Q: What does DFT (PBEsol) give for NpPd3 (space group Pm-3m)?
A: The a-axis lattice constant is 4.076 Å, the volumetric mass density is 13.64 g/cm3 and the mean nearest-neighbor separation is 2.882 Å.
In experiments on NpPd3 (Pm-3m), a = 4.069 Å (X-ray powder diffraction).

Q: What does SevenNet-l3i5 (machine-learned potential) give for Cs2SrTe2O8 (space group R-3m)?
A: The heat of formation is -1.5 eV per atom.

Q: What does DFT (PBEsol) give for HgPb2SnTe4 (space group P2/m, no. 10)?
A: The atomic volume is 31 Å³/atom.

Task: estimate the r2SCAN meta-GGA result for SbTe (space group Fm-3m, no. 225).
Answer: volumetric mass density 6.627 g/cm3, mean nearest-neighbor separation 3.149 Å, a-axis lattice constant 6.299 Å and average of the 6 shortest interatomic distances from the Sb site 3.149 Å

Task: estimate the DFT (PBEsol) result for AuCdF5 (space group P-1, no. 2) (under biaxial strain of -1.5% in the (001) plane).
Answer: CBM effective mass 3.41 m₀

Task: estimate the DFT (PBEsol) result for Au2Ge2ScY (space group P3m1, no. 156).
Answer: atomic volume 19 Å³/atom

Q: What does vdW-DF3-opt2 give for AlCu5Zn2 (space group I4/mmm, no. 139)?
A: The heat of formation is -0.1 eV per atom.

Task: estimate the DFT (PBEsol) result for InNNd2O3 (space group I4mm, no. 107).
Answer: volumetric mass density 7.583 g/cm3, mean nearest-neighbor separation 2.119 Å, a-axis lattice constant 3.835 Å, length of lattice vector c 13.86 Å and average of the 6 shortest interatomic distances from the In site 2.231 Å